Computed values

Task: estimate the GGA-PBEsol result for the (100) surface of Hg2In [I4/mmm] (9.2 Å film).
Answer: mean distance to the closest neighbouring atom 3.134 angstrom, geometric slab thickness excluding atomic radii 7.503 angstrom and shortest interatomic distance 3.122 angstrom

Task: estimate the GGA-PBE result for the (11-20) face of Ca1 Mg1 [R-3m] (film thickness 3.7 Å).
Answer: mean distance to the closest neighbouring atom 3.369 angstrom, geometric slab thickness excluding atomic radii 2.189 angstrom and shortest interatomic distance 3.365 angstrom

Q: What does r2SCAN meta-GGA give for C [Fd-3m]?
A: The theoretical bandgap energy is 4.33 eV.
In the lab, it shows a band gap of 5.5 eV (diamond, 300 K).

Q: What does PBE+D3 give for a sheet of Al5GaSe3S3?
A: The ΔE_mix vs. isostructural 2D Ga2SeS and 2D Al2SeS is -4.796 meV per atom.

Q: What does HSE06 hybrid DFT give for cubic CsSnCl3 [Pm-3m]?
A: The theoretical bandgap energy is 1.51 eV.
Experiment gives it a band gap of 2.83 eV (cubic perovskite, powder, 300 K, UV-visible diffuse reflectance).

Task: estimate the HSE06 hybrid DFT result for zinc-blende AlAs [F-43m].
Answer: theoretical bandgap energy 2.16 eV
Experiment gives AlAs (F-43m) a band gap of 2.23 eV (sphalerite, 298 K).

Q: What does GGA-PBEsol give for fluorine substituting for oxygen in O2 Ti1 [P6422] (dopant: F, 5.56%)?
A: The total magnetic moment per cell is 0.926 μB and the largest single-site spin moment (m_max) is 0.151 μB.

Task: estimate the GGA-PBEsol result for the (111) face of L12 PtCu3 (film thickness 4.3 Å).
Answer: work function Φ 5.10 eV

Task: estimate the GGA-PBE result for MnSb4 [C2/m].
Answer: average DOS within approximately ±0.2 eV of the Fermi level 0.558 states/eV per atom, spin polarisation of the electronic states near the Fermi level -22.34 % and largest single-site spin moment (m_max) 2.765 μB

Q: What does GGA-PBEsol give for the (010) surface of Ag2GeS3 [Cmc21] (3.5 Å film)?
A: The surface formation energy is 0.27 J/m².

Task: estimate the PBE+D3 result for the (11-20) face of Al1 In1 N1 Sb1 [P3m1] (film thickness 7.8 Å) (remark: doubtful: it includes the strain energy of another functional's geometry).
Answer: surface formation energy 0.31 J/m²

Task: estimate the MACE-MPA-0 (machine-learned potential) result for Ge1 O8 Si3 [Immm].
Answer: atomic volume 8.5 A^3/atom

Task: estimate the DFT-LDA result for the (110) face of sinoite (Si2N2O) (film thickness 18.7 Å).
Answer: ionization energy 6.96 eV

Task: estimate the BLYP+D3(BJ) result for the (110) face of zinc-blende CdSe [F-43m] (film thickness 8.6 Å).
Answer: surface formation energy 0.60 J/m²

Q: What does MACE-MPA-0 (machine-learned potential) give for Al1 As2 B3 Sb2 [Pm]?
A: The Hill shear modulus is 36.18 GPa, the VRH-averaged elastic modulus E is 95.33 GPa, the maximum phonon frequency at Γ (simulation cell) is 486.0 cm⁻¹, the mixing enthalpy with respect to R3m B2SbAs and R3m Al2SbAs is 152.1 meV per atom, the Poisson's ratio νH in the Hill approximation is 0.317 and the Vickers hardness HV from an empirical formula is 5.463 GPa.

Task: estimate the PET-OMAD-S+D3(BJ) (machine-learned potential) result for the (010) face of Al1 B1 N2 [Pmc21] (film thickness 15.0 Å).
Answer: surface formation energy 3.25 J/m²

Task: estimate the GGA-PBEsol result for La1 Sb1 Te1 [P4/nmm].
Answer: lattice constant a 4.362 angstrom and cell parameter along the c axis 9.478 angstrom
As measured, it has a = 4.44 Å.

Q: What does MACE-MPA-0 (machine-learned potential) give for Mo3 S1 Te7 W1 [Pm] (remark: doubtful: it includes the strain energy of another functional's geometry)?
A: The formation energy is -0.25 eV/atom.

Q: What does GGA-PBEsol give for the (010) face of m-HfO2 (film thickness 10.3 Å)?
A: The EA is 1.78 eV.
Experimentally, HfO2 (phase not stated) has an electron affinity of 2.5 eV.

Q: What does MACE-MPA-0 (machine-learned potential) give for a neutral silicon-on-germanium antisite defect in Ge1 Si2 Sn1 [P-4m2] (supercell size: 32 atoms, reference: pure elements)?
A: The energy of formation is 0.00 eV.

Task: estimate the MS2 result for CuAu-ordered InGaSb2 (remark: doubtful: it includes the strain energy of another functional's geometry).
Answer: mixing enthalpy with respect to F-43m InSb and F-43m GaSb 15.91 meV per atom

Task: estimate the HSE03 result for rock-salt ZnO [Fm-3m].
Answer: theoretical bandgap energy 2.45 eV
As measured, ZnO (P63mc) has a band gap of 3.2 eV (bulk).

Task: estimate the GGA-PBE result for antimony substituting for niobium in N3 Nb2 Ta1 [P-6m2] (on 1 of 8 sublattice sites).
Answer: lattice constant a 2.970 angstrom, cell parameter along the c axis 8.764 angstrom, average distance from the dopant site to its 6 nearest neighbors 2.387 angstrom and ΔV_atom/V_atom 2.056 %

Q: What does optB88-vdW give for a two-dimensional structure of Ba1 Cl1 P1 Sn1 [R3m] (thickness 1 layer) (remark: doubtful)?
A: The EA is 3.70 eV.

Q: What does GGA-PBEsol give for Al1 C1 Ta2 [R-3m]?
A: The formation energy is -0.46 eV/atom.

Task: estimate the r2SCAN meta-GGA result for Sn substituting for Mg (site 2 of 7) in BaMg14Ga [Amm2] (1.79% Sn).
Answer: average DOS within approximately ±0.4 eV of the Fermi level 0.448 states/eV per atom

Q: What does r2SCAN meta-GGA give for the (001) face of stranskiite (CuZn2As2O8) (film thickness 12.6 Å)?
A: The ionization energy is 7.74 eV.

Task: estimate the GGA-PBE result for a neutral missing oxygen atom (3-fold site) in polar orthorhombic ZrO2 (24-atom cell, O-rich growth conditions) (remark: doubtful: it includes the strain energy of another functional's geometry).
Answer: energy of formation 5.99 eV

Q: What does GGA-PBEsol give for lead substituting for aluminum in Al1 P1 [I-4m2] ((001)-oriented, in-plane biaxial strain of -2%, 1 of 16 sites doped) (remark: doubtful: the moment doesn't fit the electron count, so bands are partly filled on this k-mesh)?
A: The total magnetic moment per cell is 0.778 μB and the largest single-site spin moment (m_max) is 0.083 μB.

Q: What does GGA-PBE give for a neutral Nb vacancy in Li2TaNbO6 [R3] (40-atom cell)?
A: The theoretical widest DOS gap near the Fermi level EF is 2.144 eV and the theoretical energy gap between occupied and unoccupied states is 0.000 eV.

Q: What does HSE06@PBE give for 2H ε-GaSe?
A: The theoretical bandgap energy is 1.52 eV.
In the lab, it shows a band gap of 2.1 eV (layered bulk, photoluminescence).

Q: What does GGA-PBEsol give for Fe3Ni [Fm-3m]?
A: The average DOS within approximately ±0.2 eV of the Fermi level is 1.201 states/eV per atom, the Fermi velocity averaged over the Fermi surface is 2.047 10⁵ m/s, the spin polarisation of the electronic states near the Fermi level is -63.10 % and the largest single-site spin moment (m_max) is 2.633 μB.